DFT results

Task: estimate the r²SCAN result for ordered Ta0.5Nb0.5C [No. 12] (constrained to the TaWC2 lattice).
Answer: ⟨dNN⟩ 2.196 Å and average nearest-neighbor distance at the 6-coordinate Nb site 2.219 Å

Task: estimate the vdW-DF-cx result for hexagonal Na3Sb (+3% axial strain in the [1-100] direction).
Answer: V/N 30.5 A^3/atom
In experiments on unstrained Na3Sb (P63/mmc), the volume is 29.48 Å³/atom (diffraction).

Q: What does SevenNet-l3i5 (machine-learned potential) give for Pt2Ge [No. 194] (remark: doubtful: it relaxed to a cell whose proportions differ from the given one's by over 8%)?
A: The V/N is 15.8 A^3/atom.

Task: estimate the LDA result for ordered Sc0.5Al0.5N [No. 123].
Answer: E_form -2.07 eV/atom

Q: What does r²SCAN give for YRu2Ge2 [No. 139]?
A: The computed E_gap is 0.00 eV.

Task: estimate the PBEsol result for β-quartz GeO2.
Answer: CBM effective mass 0.42 m_e

Task: estimate the r²SCAN result for WP2 [No. 205].
Answer: V/N 17.3 A^3/atom
As measured, WP2 (Cmc21) has a volume of 14.64 Å³/atom (diffraction).

Q: What does PBE0@PBE give for MgCdSe2 [R3m] (+1% biaxial strain in the (10-10) plane)?
A: The computed minimum vertical band gap is 2.653 eV.

Q: What does PBE give for CaZn3O4 [No. 38]?
A: The V/N is 14.2 A^3/atom.

Task: estimate the PBE result for C15 ZrMn2 [Fd-3m] (spins ferromagnetic).
Answer: total magnetic moment per atom 0.51 μB per atom

Q: What does PBE+D3(BJ) give for SiSSe [No. 156]?
A: The elastic modulus C44 is 12.26 GPa.

Task: estimate the SevenNet-l3i5 (machine-learned potential) result for ThCr2B6 [Immm] (-3% uniaxial strain along [001]).
Answer: V/N 9.4 A^3/atom
Experimentally, unstrained ThCr2B6 (Immm) has a volume of 9.67 Å³/atom (diffraction).

Task: estimate the PBEsol result for ordered Ca3P0.5As1.5 [No. 166].
Answer: CBM effective mass 0.56 m_e

Task: estimate the PBE result for wurtzite InN.
Answer: V/N 16.0 A^3/atom
Experimentally, it has a volume of 15.39 Å³/atom (diffraction).

Task: estimate the PBE+D3(BJ) result for Al3PAs2 [P3m1].
Answer: E_form -0.46 eV/atom

Q: What does PBE give for a sheet of Hf4PtS8TeSe (in-plane εxx = εyy = +2.25%)?
A: The IP is 5.33 eV.

Task: estimate the PBE+D3(BJ) result for In4TeSe2S [No. 160] (ε_biax = -1.5% in the (0001) plane).
Answer: cell parameter a 4.013 Å, cell length c 50.39 Å, crystal density 5.508 g/cc, ⟨dNN⟩ 2.668 Å, minimum first-shell distance around Se 2.653 Å and maximum distance from Se to its first-shell neighbors 2.660 Å

Task: estimate the PBEsol result for Mg2ZnO3 [P3m1].
Answer: directionally averaged hole effective mass (harmonic mean) 0.988 m_e

Q: What does GLLB-SC give for beta-cristobalite SiO2 [No. 227] (+2.4% axial strain in the [001] direction)?
A: The CBM effective mass is 0.62 m_e.
When SiO2 (amorphous) is measured, the electron mass is 0.5 m_e (film, tunnelling effective mass, thermally grown thin oxide, Fowler-Nordheim tunnelling).

Q: What does SevenNet-0 (machine-learned potential) give for ordered AlAs0.5Sb0.5 [No. 156]?
A: The V/N is 26.7 A^3/atom.

Task: estimate the PBEsol result for CoAg3Cu2Sn6 [No. 164].
Answer: cell parameter a 4.150 Å, cell length c 16.02 Å, crystal density 8.492 g/cc, ⟨dNN⟩ 2.639 Å, minimum first-shell distance around Cu 2.437 Å and maximum distance from Cu to its first-shell neighbors 2.746 Å

Task: estimate the PBE result for ZnO [F-43m] (+3.6% shear strain between [001] and [110]).
Answer: computed minimum vertical band gap 0.679 eV
In experiments on unstrained ZnO (zinc blende, F-43m), the band gap is 3.27 eV.

Q: What does PET-OMat-S (machine-learned potential) give for Ti2V2GeSi [No. 99]?
A: The V/N is 14.9 A^3/atom.

Q: What does PBEsol give for CdZn3 [Pmm2] (-1.6% uniaxial strain along [010]) (remark: doubtful: it relaxed to a cell whose proportions differ from the given one's by over 8%)?
A: The N(E) within ~0.2 eV of EF is 0.244 states/eV per atom, the ⟨vF⟩ is 9.792 10⁵ m/s, the strain energy Es is 0.745 meV/atom and the axial stress under uniaxial loading (tensile positive) is -1.111 GPa.